First-principles data

According to PET-OMAD-S (machine-learned potential), Si-site In (In_Si) (next to 4 Ge) in ordered Si0.5Ge0.5 (Pm) (substituted fraction x = 1/16) has a substitution energy E_sub of 0.71 eV. According to PBE+D3, the (0 1 0) face of Li2ZnGeO4 (C2/m) (d_slab = 7.3 Å) has an ionization energy of 5.77 eV. At the GGA-PBEsol level, hexagonal MnCoGe (P63/mmc) shows a theoretical bandgap of 0.00 eV. At the r²SCAN+SOC level, Ba-site Rb (Rb_Ba) in BaPtSi3 (I4mm) (substituted fraction x = 1/5) (remark: doubtful: it includes the strain energy of another functional's geometry) shows a substitution energy E_sub of 2.32 eV. According to GGA-PBEsol, Sn substituting for As in LiMnAs (P4/nmm) (25% Sn) (remark: not the ground state) has a unit cell dimension a of 3.962 angstrom, a c of 6.244 angstrom, an average of the 8 shortest interatomic distances from the doping site of 2.662 angstrom and a change in average atomic volume of 9.194 %. According to r²SCAN, the (1 0 0) face of Hf3Ge2 (P4/mbm) (d_slab = 14.2 Å) has a vacuum work function of 3.90 eV. According to vdW-DF-cx, the (11-20) face of AlB2-type MgB2 (P6/mmm) (d_slab = 10.6 Å) (remark: doubtful: it includes the strain energy of another functional's geometry) has a specific surface energy of 2.99 J/m². At the DFT-LDA level, the neutral Ta vacancy (V_Ta) in HfTaCN (R3m) (28-atom simulation cell) shows a mean outward displacement of first-shell atoms from the defect site of 0.078 angstrom and a maximum atomic displacement in the host lattice of 0.125 angstrom. At the GGA-PBEsol level, the neutral O self-interstitial (O_i) in AlNbO4 (I-4m2) (relative to the pure elements, supercell of 30 atoms) shows a defect formation enthalpy ΔH_f of 1.07 eV. When Y2O3 (Ia-3) is measured, the electron affinity is 1.84 eV. According to GGA-PBEsol, the (0001) face of Y2O3 (R-3c) (d_slab = 5.0 Å) has an electron affinity of 1.28 eV. According to HSEsol, the (11-20) face of CuYOS (R3m) (d_slab = 7.6 Å) has an electron affinity of 2.12 eV. According to MACE-MPA-0 (machine-learned potential), neutral Mo on the Ti site (Mo_Ti) in TiMoS2Se2 (P-6m2) (relative to the pure elements, supercell of 24 atoms) (remark: doubtful: it includes the strain energy of another functional's geometry) has a defect formation enthalpy ΔH_f of 0.87 eV. According to GGA-PBE, TlIn2SbS4 (I-42m) (remark: doubtful: the cell and its end members may not have kept one structure) has a formation energy referenced to the I-43m phases of Tl3SbS4 and In3SbS4 of 0.761 meV atom⁻¹. According to GGA-PBEsol, the (0 0 1) face of TiSi2-type TiGe2 (d_slab = 8.7 Å) has a mean density of states in a window of roughly ±0.2 eV centred on E_F of 0.914 states/eV per atom. At the MACE-MPA-0 (machine-learned potential) level, Te-site Bi (Bi_Te) (next to 1 Cd and 3 Zn) in CdZn5S3Te3 (P3m1) (substituted fraction x = 1/9) shows a substitution energy E_sub of 1.49 eV. At the HSE level, a neutral W vacancy in a sheet of WSSe (36-atom cell) (remark: doubtful) shows an electron affinity of 4.67 eV. According to r²SCAN, TiTaAlC (P-3m1) has a mean density of states in a window of roughly ±0.4 eV centred on E_F of 0.305 states/eV per atom. At the PBE+D3(BJ) level, InSbSeTe2 (R3m) shows a cell volume per atom of 28.9 Å3/atom. At the GGA-PBE level, Hf2Sn6PS15 (Cm) (two solute atoms near each other) shows a pair interaction energy (negative = attractive) of -0.511 eV. At the DFT-LDA level, a sheet of Si3H (P-3m1) (2 layers) shows a theoretical bandgap of 0.73 eV. In the lab, La2O3 (P-3m1) shows an electron affinity of 1.9 eV. At the HSE06@PBE level, the (11-20) face of hexagonal La2O3 (d_slab = 7.8 Å) shows an electron affinity of 0.99 eV. At the r²SCAN level, the neutral W vacancy (V_W) in WMoGeSi3 (Amm2) (relative to the pure elements, supercell of 36 atoms) shows a defect formation enthalpy ΔH_f of 3.20 eV. Measurements on undoped VOCl (Pmmn) find a band gap of 2.0 eV. At the PBE0 level, Se substituting for Cl in VOCl (Pmmn) (under +1.5% of biaxial strain in the (001) plane, 25% Se) (remark: doubtful) shows a theoretical maximum gap around the Fermi energy of 0.656 eV and a theoretical E_gap (HOMO-LUMO) of 0.656 eV. At the GGA-PBEsol level, the (0 0 1) face of MgFe2O3 (I4/mmm) (d_slab = 12.9 Å) shows a vacuum work function of 3.29 eV. As measured, PbS (Fm-3m) has an ionisation energy of 5 eV (photoemission threshold). At the r²SCAN level, the (0 0 1) face of galena (PbS) (Fm-3m) (d_slab = 9.0 Å) shows an ionization energy of 4.61 eV. According to r²SCAN, the neutral C vacancy (V_C) in Si5C (I-4m2) (54-atom simulation cell) has a mean outward displacement of first-shell atoms from the defect site of 0.073 angstrom and a maximum atomic displacement in the host lattice of 0.259 angstrom. According to r²SCAN, TaSbNbAsO10 (Amm2) (remark: doubtful: it includes the strain energy of another functional's geometry) has a formation enthalpy of -2.07 eV per atom. At the GGA-PBE level, KNaTaNbO6 (F-43m) (remark: doubtful) shows a hole eff. mass (directional harmonic avg.) of 1.579 m_0. At the r²SCAN level, As-site Ge (Ge_As) (site 4 of 5) in In6As5Sb (Pm) (substituted fraction x = 1/10) shows a theoretical E_gap (HOMO-LUMO) of 0.000 eV. At the PBE+D3 level, O-site N (N_O) (4-fold site) in ordered Sn0.5Si0.5O2 (Cmmm) (substituted fraction x = 1/16) shows a M_tot per cell of 1 μ_B and a maximum spin magnetic moment on a single atom of 0.739 μ_B. At the r²SCAN+rVV10 level, a sheet of Nb2S5 (Pmmn) (2 layers) shows an ionization energy of 6.89 eV. In the lab, WS2 (R3m) shows an optical gap of 2.02 eV (film, 1 layer, photoluminescence band centre). According to HSE06@PBE, a 2D sheet of rhombohedral WS2 (3 layers thick) has a theoretical bandgap of 1.63 eV.